1. NiAs-type FeTe: PBE+D2 theoretical band-gap energy 0.0 eV
2. WMoS₂Se₂ [P3m1, trigonal], -1.2% (0001) biaxial strain: PBE+D3(BJ) atomic volume 18 Å³ per atom
3. HfVSi₂ [Pmn2₁, orthorhombic]: PET-OMat-S (machine-learned potential) bulk modulus K 161 GPa
4. Zr2Ti2NbN5 [Immm]: r2SCAN largest Zr–ligand distance in the first coordination shell 2.295 Å
5. BiSbSeTe2, sheet: LDA (remark: doubtful) VBM depth below vacuum 5.2 eV
6. SnMgSe₂ [R3̄m, rhombohedral]: PBEsol theoretical band-gap energy 0.3 eV
7. AgNiAl₂ [R3m, rhombohedral]: EAM (force field) (remark: doubtful: it relaxed to a cell whose proportions differ from the given one's by over 8%) atomic volume 16 Å³ per atom
8. WMoTe₄ [P2₁/m, monoclinic]: optB88-vdW (remark: doubtful: it includes the strain energy of another functional's geometry) formation energy from the elements 0.0 eV per atom
9. AlInO₃ [R3c, rhombohedral], uniaxial [112̄0] strain of -1.5%: LDA lowest optical phonon frequency at Γ (imaginary shown as negative) 150.4 cm⁻¹
10. Bi2FeAlO6 [R3]: r2SCAN maximum spin magnetic moment on a single atom 4.098 Bohr magnetons
11. Ba₂CaZr₃O₉ [Cmmm, orthorhombic]: LDA (remark: doubtful: it includes the strain energy of another functional's geometry) formation energy from the elements -3.7 eV per atom
12. La₄P₂S₃ [P6̄m2, hexagonal]: MACE-MPA-0 (machine-learned potential) (remark: without LO-TO splitting) highest Γ-point phonon frequency 328 cm⁻¹
13. GdCdO₂Br [P2₁/m, monoclinic]: PBE+U formation energy from the elements -2.5 eV per atom
14. Au₄C₃ [R3̄m, rhombohedral], 2.5 GPa: PBEsol volume change -1.771 %
15. CsLiO [Cmcm, orthorhombic]: MACE-MPA-0 (machine-learned potential) (remark: doubtful: it relaxed to a cell whose proportions differ from the given one's by over 8%) bulk modulus K 15 GPa
16. 4H-SiC, -1.6% (112̄0) biaxial strain: PET-OMAD-S (machine-learned potential) atomic volume 10 Å³ per atom; vs measured: unstrained SiC (24-layer polytype, R3m): volume = 10.37 Å³/atom (diffraction)
17. Ir₂GeSi [P2₁, monoclinic], +1.5% (001) biaxial strain: PBE atomic volume 14 Å³ per atom
18. MgCr₂O₄ [Fd3̄m, cubic], at the lattice parameters of MgTi₂O₄: HSE06 maximum spin magnetic moment on a single atom 2.502 Bohr magnetons; vs measured: unstrained MgCr2O4 (Fd-3m): ordered moment = 2.63 μB (for Cr, 4.2 K)
19. YAlSc₈Ga₂N₁₂ [C2/m, monoclinic]: PBEsol (remark: doubtful: the gap is so narrow that the bands may be inverted) hole conductivity effective mass (directional harmonic mean) 0.329 m_e
20. NaFeO₂ [C2/m, monoclinic], uniaxial [001] strain of +1%: PBEsol net magnetic moment μ 0.0 μB per atom; vs measured: unstrained NaFeO2 (R-3m): saturation moment per atom = 1.25 μB (in a saturating field, pulsed-field magnetization to 25 T)
21. orthorhombic tridymite (SiO₂) [C222₁, orthorhombic], uniaxial [100] strain of -0.8%: BKS (force field) atomic volume 15 Å³ per atom; vs measured: unstrained SiO2 (C2221): volume = 15.08 Å³/atom (diffraction)
22. Pt₂Si [P6̄2m, hexagonal], 5 GPa: CHGNet 0.3.0 (machine-learned potential) (remark: doubtful: it relaxed to a cell whose proportions differ from the given one's by over 8%) atomic volume 15 Å³ per atom; vs measured: Pt2Si (I4/mmm) at ambient pressure: volume = 15.49 Å³/atom (diffraction)
23. BiAlO₃ [P3m1, trigonal]: SevenNet-0+D3(BJ) (machine-learned potential) lowest optical phonon frequency at Γ (imaginary shown as negative) 89.65 cm⁻¹
24. TiWCo₄ [F4̄3m, cubic]: LDA theoretical band-gap energy 0.0 eV